Calculated properties

compound & symmetry & system & method & calculated E$_{gap}$ [eV] & expt. \\
\hline
ordered W$_{0.5}$Mo$_{0.5}$S$_{2}$ & - & 2D form, -1% uniaxial strain in its plane, at right angles to a shortest lattice vector & HSE06@PBE & 2.30 & - \\
ZnO & F-43m & - & rev-vdW-DF2 & 0.65 & band gap = 3.27 eV (zinc blende) \\
Bi1 Cd2 O6 Ta1 & R$\bar{3}$, No. 148 & -3% biaxial strain in the (0001) plane & revPBE & 2.08 & - \\
ordered Ga$_{0.5}$Al$_{0.5}$N & P3m1, No. 156 & -2% uniaxial strain along [1-100] & AM05 & 2.60 & - \\
NaLiTa2O6 & R32 & - & PBEsol & 2.96 & - \\
C1 Ti2 & Fd$\bar{3}$m, No. 227 & -3% biaxial strain in the (001) plane, other dimensions held & LDA & 0.00 & - \\
zincblende InN & - & - & B3LYP & 0.67 & band gap = 0.61 eV (zincblende, direct) \\
rutile HfO$_{2}$ & - & - & LAK & 4.70 & HfO2 (monoclinic, P21/c): band gap = 5.31 eV (powder, 300 K, diffuse reflectance) \\
ordered Cd$_{0.25}$Mg$_{0.75}$S$_{0.5}$Se$_{0.5}$ & Cmm2, No. 35 & +1.5% biaxial strain in the (001) plane, other dimensions held & PBEsol & 2.02 & - \\
Ag5 Ni1 Sn2 & Pmmn, No. 59 & +1.6% biaxial strain in the (100) plane & PBE & 0.00 & - \\
Cl1 F1 Li2 & P4/mmm, No. 123 & +1.5% uniaxial strain along [100] & HSE06@PBE & 7.88 & - \\
As1 Ca1 I1 Mg1 & Pmm2, No. 25 & +1% biaxial strain in the (001) plane & HSE06@PBE & 1.80 & - \\
Zn3S2Se & Cm & Cm order & HSE06@PBE & 3.04 & - \\
Cd2 Cu1 Ga1 S4 & I$\bar{4}$2m, No. 121 & -3.6% biaxial strain in the (100) plane, other dimensions held & HSE06 & 2.03 & - \\
ordered Ba$_{0.5}$Ca$_{0.5}$FCl & R$\bar{3}$m, No. 166 & at 1 GPa & HSE06@PBE & 5.34 & - \\
Cd1 Ge2 O7 Sn1 & C2, No. 5 & - & HSE06@PBE & 3.64 & - \\